We ran PBEsol on Cd3BeTe4 in R3m, rhombohedral and found that its hole mass (harmonic mean over directions) is 0.196 m_e.

We ran PBEsol on PtSi in Pmmn, orthorhombic and found that its energy of formation is -0.6 eV/atom. Experimentally, PtSi (Pnma) has a formation enthalpy of -120 kJ/mol, or -0.62 eV/atom (298.15 K).

We ran r2SCAN on Nb5Mn4Ru in P4/mmm, tetragonal and found that its volume is 15 Å³/atom.

When LiTlGeF6 in F-43m, cubic is calculated with PBEsol (remark: without LO-TO splitting), the top optical phonon is 571 cm-1.